First-principles data

Compound  Space group  Functional  Volume per atom [Å³ per atom]  observed
CuLaBr4  C2/c, No. 15  r²SCAN+rVV10  29.2  -
Pt2Pd3Rh2  C2/m, No. 12  DFT-r2SCAN  14.8  -
V3Nb2Si  P6_3/mmc, No. 194  DFT-r2SCAN  14.7  -
Fe4B3  Pnma, No. 62  DFT-r2SCAN  8.6  -
BaSrPdO3  Imm2  DFT-r2SCAN  16.3  -
AgCo3La3  P6_3/m, No. 176  DFT-r2SCAN  23.7  -
Ba2PdZn6Al  R-3m  DFT-r2SCAN  22.5  -
In2ZnRh4Ni  P4/mmm, No. 123  DFT-r2SCAN  14.7  -
Mg2ICl3  P-3m1  r²SCAN+rVV10  25.9  -
PuTbNa2Te4  P2/m, No. 10  r²SCAN+rVV10  31.8  -
BiSF  P6_3/mmc, No. 194  DFT-r2SCAN  21.7  -
OsSc3C4  Immm, No. 71  DFT-r2SCAN  11.5  volume 11.51 Å³/atom (293 K, diffraction)
FeCdTeO6  P4_2nm, No. 102  r²SCAN+U  11.8  -
HfNTe  Pmmn, No. 59  r²SCAN+rVV10  23.4  -
IrFeNpU  F-43m, No. 216  DFT-r2SCAN  16.9  -
Ca2LaGeN  P4/mmm  DFT-r2SCAN  23.1  -